{"compound": "Er2CdS4", "space_group": "Fd-3m", "method": "DFT-PBEsol", "cell parameter a [Å]": 11.052, "expt.": "a = 11.19 Å (spinel)"}
{"compound": "Ce-Pd-Bi compound Ce₃Pd₃Bi₄", "space_group": "I4̄3d", "method": "MS2", "cell parameter a [Å]": 9.895, "expt.": "a = 10.052 Å (X-ray diffraction)"}
{"compound": "cobalt triantimonide", "space_group": "Im3̄", "method": "rVV10", "cell parameter a [Å]": 9.221, "expt.": "a = 9.034 Å (skutterudite, powder X-ray diffraction reference card)"}
{"compound": "platinum diselenide", "space_group": "P3̄m1", "method": "rev-vdW-DF2", "cell parameter a [Å]": 3.784, "unit-cell edge length c [Å]": 4.987, "expt.": "a = 3.728, c = 5.081 Å (Cd(OH)2 type, 293 K, X-ray powder diffraction)"}
{"compound": "kesterite-type CZTS", "method": "r²SCANh", "cell parameter a [Å]": 5.413, "unit-cell edge length c [Å]": 10.818, "expt.": "a = 5.427, c = 10.848 Å (kesterite, X-ray diffraction)"}
{"compound": "tetragonal potassium borohydride", "method": "PBE+D3", "cell parameter a [Å]": 4.639, "unit-cell edge length c [Å]": 6.516, "expt.": "a = 4.684, c = 6.571 Å (diffraction)"}
{"compound": "full-Heusler Co₂TiSn", "method": "PBE0", "cell parameter a [Å]": 6.084, "expt.": "a = 6.077 Å"}
{"compound": "C11b molybdenum disilicide", "method": "HSE06+D3", "cell parameter a [Å]": 3.146, "unit-cell edge length c [Å]": 7.712, "expt.": "a = 3.203, c = 7.89 Å (CaC2 type)"}
{"compound": "indium fluoride", "space_group": "R3̄c", "method": "MS2", "cell parameter a [Å]": 5.382, "unit-cell edge length c [Å]": 14.479, "expt.": "a = 5.41, c = 14.377 Å (diffraction)"}
{"compound": "TbB2", "space_group": "P6/mmm", "method": "optB88-vdW", "cell parameter a [Å]": 3.300, "unit-cell edge length c [Å]": 3.912, "expt.": "a = 3.28, c = 3.86 Å (hexagonal)"}
{"compound": "Lu-Ni compound LuNi", "space_group": "Pnma", "method": "DFT-r2SCAN", "cell parameter a [Å]": 6.919, "unit-cell edge length b [Å]": 4.011, "unit-cell edge length c [Å]": 5.310}
{"compound": "bixbyite scandia", "method": "r²SCAN0", "cell parameter a [Å]": 9.797, "expt.": "a = 9.845 Å (cubic)"}